IrNiSi (F-43m); DFT (PBE); V/N 14 Å^3/atom
tetragonal BaAl2ZrO6 (P4/mmm, tetragonal); r2SCAN meta-GGA; V/N 10 Å^3/atom
rhombohedral NiO (R-3m, rhombohedral), +1% uniaxial deformation along [11-20]; PET-OMat-S (machine-learned potential); V/N 9 Å^3/atom; vs lab value: unstrained NiO (Fm-3m): volume = 9.12 Å³/atom (diffraction)
orthorhombic Sc3InN4 (Cmmm, orthorhombic); SevenNet-0 (machine-learned potential); V/N 12 Å^3/atom
tetragonal NaCuS (P4/nmm, tetragonal); DFT-LDA; V/N 16 Å^3/atom
hexagonal WSi2 (P6/mmm, hexagonal); optB88-vdW; V/N 14 Å^3/atom; vs lab value: WSi2 (I4/mmm): volume = 13.48 Å³/atom (diffraction)
hexagonal Na2Te (P63/mmc, hexagonal); SevenNet-l3i5 (machine-learned potential); V/N 29 Å^3/atom; vs lab value: Na2Te (Fm-3m): volume = 32.42 Å³/atom (diffraction)
V3CP (Cmcm); DFT (PBE); V/N 11 Å^3/atom